First-principles data

When wurtzite ZnS [P63mc] (started as wurtzite) is calculated with PBEsol (remark: doubtful: it includes the strain energy of another functional's geometry), the E_f is -0.81 eV atom⁻¹. When ZnS (β, F-43m) is measured, the formation enthalpy is -1.05 eV/atom. We ran PBE on ZnTeO4 [P2/c] and found that its mean distance between the tellurium site and the 6 closest atoms is 1.978 Å. When cubic CoFe7 [Im-3m] (-3% axial strain along [110] at fixed cross-section) is calculated with PBE, the DOS near E_F (about ±0.2 eV) is 0.793 states/eV per atom, the spin polarisation of the electronic states near the Fermi level is 25.30 %, the maximum atom-resolved spin moment is 2.396 μB and the uniaxial stress σ (positive in tension) is -10.11 GPa. When trigonal WSiC2 [P3m1] (+1.5% biaxial (0001) strain at constant perpendicular cell length) is calculated with PBEsol, the DOS near E_F (about ±0.4 eV) is 0.343 states/eV per atom, the E_strained − E_unstrained is 8.288 meV/atom and the direction-averaged in-plane stress σ_ip (positive for tension) is 7.485 GPa. When Li6BiAsO8 [P2] is calculated with SevenNet-l3i5 (machine-learned potential) (remark: without LO-TO splitting), the maximum zone-center phonon frequency (no LO-TO splitting) is 673 cm-1. We ran PBE on bismuth-IV and found that its atomic volume is 32.6 Å^3/atom. Experiment gives Bi (R-3m) a volume of 35.39 Å³/atom (diffraction). We ran PBEsol on molybdenum (Mo) (under uniaxial strain of -1.2% in the [111] direction) and found that its atomic volume is 15.2 Å^3/atom. When unstrained Mo (Im-3m) is measured, the volume is 15.59 Å³/atom (diffraction). When tetragonal lithium zinc thiophosphate (LiZnPS4) [I-4] is calculated with PBEsol, the frequency of the lowest Γ-point optical mode (negative values denote imaginary frequencies) is 79.18 cm-1, the ε_∞ (isotropic average) is 5.035, the n_∞ (orientational average) is 2.244 and the optical anisotropy Δn (n_e − n_o) is 0.017. We ran PBE on tetragonal AlZn2Mn3 [P4/mmm] and found that its DOS near E_F (about ±0.2 eV) is 0.723 states/eV per atom, its spin polarisation of the electronic states near the Fermi level is -48.19 % and its maximum atom-resolved spin moment is 3.022 μB. When Au3Al2GaS6 [Cm] is calculated with PBEsol, the atomic volume is 21.6 Å^3/atom. We ran r2SCAN on tetragonal ScCsTl2F6 [I4/m] (at 8 GPa) and found that its length of lattice vector a is 6.073 Å, its lattice constant c is 9.424 Å, its mass density is 6.694 g cm⁻³, its nearest-neighbor distance averaged over all atoms is 2.196 Å, its shortest center-to-vertex distance in the F coordination polyhedron is 1.975 Å and its largest F–ligand distance in the first coordination shell is 2.009 Å. When 3C-aluminum nitride (under uniaxial strain of -2% in the [001] direction) is calculated with GW (G₀W₀@PBE), the computed smallest valence-to-conduction band gap at the same k-point is 5.393 eV. Measurements on AlN (F-43m) find a smallest direct gap of 5.93 eV (film, spectroscopic ellipsometry). We ran MACE-MPA-0 (machine-learned potential) on hexagonal VTaC2 [P-6] (remark: without LO-TO splitting) and found that its maximum zone-center phonon frequency (no LO-TO splitting) is 718 cm-1. We ran MACE-MPA-0+D3(BJ) (machine-learned potential) on rhombohedral lanthanum gallate [R-3c] (initially R-3c) and found that its E_f is -2.95 eV atom⁻¹. When orthorhombic MnSiO4 [Cmmm] is calculated with PET-OMat-S (machine-learned potential) (remark: not the ground state), the frequency of the lowest Γ-point optical mode (negative values denote imaginary frequencies) is 131.6 cm-1. We ran SevenNet-0+D3(BJ) (machine-learned potential) on tetragonal MoZrCuO6 [P4_2nm] and found that its frequency of the lowest Γ-point optical mode (negative values denote imaginary frequencies) is -69.81 cm-1. We ran MACE-MPA-0 (machine-learned potential) on rhombohedral CuAl [R-3m] and found that its atomic volume is 13.7 Å^3/atom. Experimentally, CuAl (C2/m) has a volume of 14.03 Å³/atom (diffraction). We ran PBEsol on rhombohedral barium titanate (+2% (0001) biaxial strain) and found that its ε_zz (z normal to the (0001) plane) is -0.596 %. We ran r2SCAN on cubic HfSnSr2O6 [Fm-3m] and found that its computed smallest valence-to-conduction band gap at the same k-point is 4.499 eV. When trigonal MoSnSe4 [P-3m1] (cell parameters taken from SnMoS4) is calculated with r2SCAN+rVV10 (remark: doubtful), the DOS near E_F (about ±0.2 eV) is 0.189 states/eV per atom. We ran PET-MAD-S 1.6 (machine-learned potential) on trigonal MoSiC2 [P3m1] and found that its atomic volume is 11.5 Å^3/atom. When Ga3As2Sb [Imm2] (-3% biaxial strain in the (100) plane) is calculated with revPBE+D3(BJ), the E_strained − E_unstrained is 19.08 meV/atom and the direction-averaged in-plane stress σ_ip (positive for tension) is -4.233 GPa. When tetragonal ordered Zr0.4Ti0.6N [I4/mmm] (-0.75% (001) biaxial strain) is calculated with RPBE, the DOS near E_F (about ±0.2 eV) is 0.435 states/eV per atom, the E_strained − E_unstrained is 2.391 meV/atom and the direction-averaged in-plane stress σ_ip (positive for tension) is -4.496 GPa. When rhombohedral ordered Mg0.625Zn0.375O [R3m] is calculated with r2SCAN (remark: doubtful: it includes the strain energy of another functional's geometry), the E_f is -2.43 eV atom⁻¹.